Calculated properties

Q: What does r²SCAN give for Al₄P₃As [R3m, no. 160]?
A: The lattice constant a is 3.905 Å, the lattice constant c is 38.27 Å, the density is 2.719 g/cm³, the mean distance to the nearest neighbour is 2.378 Å, the shortest distance from As to its first shell of neighbours is 2.418 Å and the longest distance from As to its first shell of neighbours is 2.452 Å.

Q: What does r²SCAN give for beta-ZrSi [Cmcm, no. 63]?
A: The lattice constant a is 3.770 Å, the lattice constant b is 9.945 Å, the lattice constant c is 3.759 Å, the density is 5.623 g/cm³, the mean distance to the nearest neighbour is 2.590 Å and the shortest distance from Si to its first shell of neighbours is 2.436 Å.
Measurements on it find a = 3.752, b = 9.9, c = 3.749 Å (powder, Debye-Scherrer X-ray diffraction, on the paper's own axes). Measurements on ZrSi (B27 orthorhombic, Pnma) find a density of 5.56 g/cm³.

Q: What does HSE give for Ga₃BP₄ [Amm2, no. 38]?
A: The lattice constant a is 3.690 Å, the lattice constant b is 7.407 Å, the lattice constant c is 10.55 Å, the density is 3.960 g/cm³ and the mean distance to the nearest neighbour is 2.176 Å.

Q: What does r²SCAN give for CdHg₂S₃ [Cmc2₁, no. 36]?
A: The lattice constant a is 12.54 Å, the lattice constant b is 7.244 Å, the lattice constant c is 6.822 Å, the density is 6.534 g/cm³, the mean distance to the nearest neighbour is 2.550 Å and the mean distance from S to its 4 nearest neighbours is 2.560 Å.